Calculated properties

crystal; symmetry; system; functional; result; measured
trigonal AlGa2BSb4; P3m1, #156; under biaxial strain of -2% in the (0001) plane; OFR2; volume 25.1 Å³/atom; -
Ga4AlAs5; I-4; -; GGA-PBEsol; mean electron effective mass 0.04 m_e; -
rhombohedral ordered GaSb0.5As0.5; R3m, #160; (4,4) superlattice; r2SCAN meta-GGA; "mean lattice thermal conductivity at 300 K 18.64 W/(m K); lattice thermal conductivity across the c axis at 300 K 20.87 W/(m K); lattice thermal conductivity along the c axis at 300 K 14.17 W/(m K); mean lattice thermal conductivity at 300 K with a single isotope of each element 19.01 W/(m K)"; -
InGa2AlSb4; P3m1; -; PET-MAD-S 1.6 (machine-learned potential); bulk modulus 47 GPa; -
monoclinic AlGaSSe2; Cc, #9; -; GGA-PBEsol; "transverse speed of sound in a polycrystal 2.316 km/s; elastic Debye temperature 266.4 K"; -
trigonal Co2BaF6; P-31m, #162; uniaxially strained by +1.6% along [11-20]; GGA-PBEsol; net magnetic moment 0.67 μB/atom; -
Ta4Nb4MnFe; Cmmm; +1.6% uniaxial strain along [010]; r2SCAN meta-GGA; "density of states within about 0.2 eV of the Fermi level 0.679 states/eV per atom; uniaxial stress, positive in tension 3.649 GPa"; -
RhAsSe; P213; -1.5% biaxial strain in the (111) plane; GGA-PBEsol; volume 17.0 Å³/atom; -
cubic Pd7Sb; Fm-3m, #225; -; PBEsol+DMFT; calculated band gap 0.00 eV; -
tetragonal ReTi2B2; P4/mbm, #127; -; r2SCAN meta-GGA; formation energy -0.91 eV/atom; -
tetragonal Zn2CoY3; P4/mmm, #123; -; r2SCAN meta-GGA; "density of states within about 0.2 eV of the Fermi level 0.631 states/eV per atom; spin polarisation near the Fermi level -10.75 %; shear modulus (Hill average) 38.99 GPa; Young's modulus (Hill average) 98.14 GPa; elastic constant C11 111.3 GPa; elastic constant C12 43.81 GPa"; -
monoclinic InTaO4 (indium tantalate); C2/m, #12; -; r2SCAN meta-GGA; static dielectric constant 11.1; -
LiTiNO; Pmmn; -; GGA-PBEsol; calculated band gap 1.06 eV; -
tetragonal Cu2Ti3; I4/mmm, #139; at 4 gigapascals; HSE06 hybrid DFT; calculated band gap 0.00 eV; -
hexagonal ordered In1.5Al0.5O3; P-6m2, #187; uniaxially strained by +1.6% along [11-20]; r2SCAN meta-GGA; volume 12.3 Å³/atom; -
tetragonal AgHf2; I4/mmm, #139; -; GGA-PBEsol; calculated band gap 0.00 eV; -
CsRbH4As2; Pm; -; GGA-PBEsol; hole mass (harmonic mean over directions) 0.512 m_e; -
monoclinic HgAgPTe4; Pc, #7; -; r2SCAN meta-GGA; volume 31.1 Å³/atom; -
CuNaK2F6 elpasolite; -; -; HSE06 hybrid DFT; volume 14.1 Å³/atom; -
tetragonal ordered Ba0.5Sr0.5AgTeF; P4mm, #99; -; AM05; mean electron effective mass 0.22 m_e; -
NbRuBi; F-43m; -; GGA-PBEsol; static dielectric constant 41.2; -
rhombohedral ScBr3 (scandium bromide); R-3, #148; -; r2SCAN0; calculated band gap 5.22 eV; optical gap 3.5 eV (p to d band edge, approximate, optical absorption)
Ti3NbPd8; Immm; -; r2SCAN+SOC; calculated band gap 0.00 eV; -
monoclinic NiAg2Co3; C2/m, #12; -; r2SCAN meta-GGA; net magnetic moment 1.01 μB/atom; -
trigonal ZrSn2S4Te2; P3m1, #156; -; optB88-vdW; volume 26.5 Å³/atom; -
cubic PbFeCo2; Fm-3m, #225; -; SCAN; net magnetic moment 1.50 μB/atom; -
orthorhombic InTi3; Fmmm, #69; -; WC; calculated band gap 0.00 eV; -
orthorhombic Mo7Nb; Cmmm, #65; -; GGA-PBEsol; phonon-limited resistivity at 300 K 4.9 μΩ cm; -
tetragonal ZnPt3; P4/mmm, #123; -; GGA-PBEsol; "resistivity from phonons at 300 K (in the basal plane) 8.888 μΩ cm; resistivity from phonons at 300 K (along c) 18.71 μΩ cm; electron-phonon coupling constant λ 0.400; electrons' mean free path at 300 K 8.463 nm"; -
monoclinic Y4BNS2; P2/m, #10; -; GGA-PBEsol; "lowest optical phonon at the zone centre (negative if imaginary) 109.2 cm⁻¹; electron-phonon coupling constant λ 0.208; electrons' mean free path at 300 K 11.29 nm"; -
zinc-blende cadmium sulfide; F-43m, #216; -; GGA-PBEsol; volume 24.7 Å³/atom; volume 24.81 Å³/atom (diffraction)
tetragonal ordered AlP0.2As0.8; I-4m2, #119; -; PET-OMAD-S+D3(BJ) (machine-learned potential); "elastic constant C44 49.41 GPa; Poisson's ratio (Hill average) 0.289; Vickers hardness (empirical estimate) 5.596 GPa; longitudinal speed of sound in a polycrystal 5.930 km/s; transverse speed of sound in a polycrystal 3.230 km/s; elastic Debye temperature 384.2 K"; -